monoclinic Al2Li2O5V (C2/m) / r2SCAN+U / magnetic moment per atom: 0.0 μ_B/atom
tetragonal SiW2 (P42/mnm) / r2SCAN / elastic shear modulus: 137 GPa / Young's modulus: 354 GPa
hexagonal N15V14 (P-6m2) / r2SCAN / elastic shear modulus: 264 GPa / Young's modulus: 633 GPa
monoclinic Ni7Pt2 (C2/m), (001) facet, slab: large / r2SCAN / Ead of O using r²SCAN: 0.92 eV
Sc3AlO6 (R-3) / DD-RSH-CAM / theoretical bandgap: 8.0 eV
monoclinic B4C5Ta6 (C2/m) / r2SCAN / elastic shear modulus: 198 GPa / Young's modulus: 493 GPa
orthorhombic MoP2 (Pnma) / r2SCAN / cell volume per atom: 17 Å3/atom
orthorhombic Au3PdS4 (Cmmm) / r2SCAN / cell volume per atom: 21 Å3/atom
CaPaBi2 (R-3m) / r2SCAN / elastic shear modulus: 28 GPa / Young's modulus: 70 GPa
SrCaSn (Pnma) / r2SCAN+rVV10 / cell volume per atom: 34 Å3/atom [experiment: volume 35.12 Å³/atom (diffraction)]
orthorhombic PtRhTa (Pnma), (010) facet / r2SCAN / work function φ: 4.8 eV
hexagonal AtBiCa2 (P63/mmc) / r2SCAN+rVV10 / magnetic moment per atom: 0.0 μ_B/atom
tetragonal C3Hf2NTa2 (P4/mmm) / r2SCAN / cell volume per atom: 12 Å3/atom
Li4CuB4 (P-3m1) / r2SCAN+rVV10 / elastic shear modulus: 32 GPa / Young's modulus: 79 GPa
monoclinic O6V2Zn (C2/c) / r2SCAN+U / theoretical smallest direct gap: 3.07 eV [experiment: O6V2Zn (C2/m): smallest direct gap 2.6 eV (powder, diffuse reflectance)]
Ti2Al2C (P-3m1), (0001) surface / PET-MAD, on structures that it relaxed and DFT didn't (remark: on (0001), next to Al) / co-adsorption energy of neighbouring H2 fragments from a machine-learning interatomic potential at its own optimised geometries: -0.15 eV
orthorhombic CoNaO4Ti (Pmmn) / r2SCAN / cell volume per atom: 11 Å3/atom
tetragonal AlFe2Ir4Mg (P4/mmm) / r2SCAN / max. atomic moment: 3.49 μ_B / saturation magnetic polarisation Js: 0.96 T / magnitude of the spin polarization at the Fermi level: 80 % / FM stabilisation energy against the most favourable competing order: 164 meV per magnetic atom
monoclinic Ag2Cd2I12Mg3 (P2/m) / HSE06 / magnetic moment per atom: 0.0 μ_B/atom
orthorhombic Be2Br4S2Si (Fdd2), Al at the Si position (AlSi) / the study of a defect (r2SCAN+rVV10, against HSE06's band edges, with one trapped carrier's self-interaction removed) / defect formation energy E_f (EF at midgap, most favorable chemical potentials): 0.51 eV
trigonal Ag3Ni2Pt10Rh3 (P-3m1) / r2SCAN / bulk modulus: 218 GPa
monoclinic PtRuSbTe3 (P21) / r2SCAN+rVV10 / magnetic moment per atom: 0.0 μ_B/atom
tetragonal C8Mo3Ta4 (I4/mmm) / r2SCAN / bulk modulus: 303 GPa
tetragonal CuMg4O5 (I4/mmm) / r2SCAN / elastic shear modulus: 115 GPa / Young's modulus: 283 GPa